optB88-vdW predicts that rhombohedral Zn<sub>3</sub>InAlSeS<sub>5</sub> (R3, no. 146) has a ΔH<sub>f</sub> of -0.95 eV atom⁻¹.

GGA-PBEsol predicts that Ba3BeN2S (P4/mmm) has a softest optical mode frequency at q = 0 (negative if unstable) of -133.2 1/cm.

r²SCAN gives monoclinic AlB<sub>4</sub>N<sub>3</sub>P<sub>2</sub> (Cm, no. 8) a ΔH<sub>f</sub> of -0.49 eV atom⁻¹.

SevenNet-0 (machine-learned potential) predicts that YSc3Cu4 (P4/mmm) has a bulk modulus of 86 GPa.

HSE gives tetragonal RuCo<sub>2</sub>GeSi<sub>2</sub> (P4mm, no. 99) a C13 of 154.9 GPa, a C33 of 346.1 GPa, a C44 of 37.93 GPa, a largest atomic spin magnetic moment of 1.167 μ_B, a Poisson's ratio (Voigt–Reuss–Hill average) of 0.376 and a polycrystalline longitudinal elastic wave velocity v<sub>l</sub> of 5.996 km/s.

r²SCAN predicts that NaCl-type MgSe (+1.2% uniaxial deformation along [001]) (remark: without LO-TO splitting) has a top zone-centre optical mode of 189 1/cm.

In the lab, Ti2Ag (I4/mmm) shows a formation enthalpy of -6.901 kJ/mol (powder, direct synthesis calorimetry). r²SCAN gives Ti2Ag (I4/mmm) a ΔH<sub>f</sub> of -0.05 eV atom⁻¹.

GGA-PBEsol predicts that Cs2Li4Br5Cl (I-42m) (+3.6% shear strain between [100] and [001]) has a softest optical mode frequency at q = 0 (negative if unstable) of 45.33 1/cm, an average ε<sub>∞</sub> of 2.978 and a directionally averaged long-wavelength refractive index of 1.726.

GGA-PBEsol gives ZnB2GeO6 (R-3, No. 148) a computed minimum direct energy gap of 4.077 eV.

r²SCAN predicts that orthorhombic Al-Rh compound AlRh (Cmmm, no. 65) has an intrinsic resistivity at 300 K of 4.2 μΩ cm.

HSE06+D3 gives CdI2-type SiS<sub>2</sub> (P-3m1, no. 164) (under biaxial strain of +1.5% in the (0001) plane) a softest optical mode frequency at q = 0 (negative if unstable) of 240.0 1/cm.

LDA predicts that hexagonal AgCuGa<sub>2</sub>O<sub>4</sub> (silver copper gallium oxide) (P-6m2, no. 187) (remark: without LO-TO splitting) has a top zone-centre optical mode of 760 1/cm.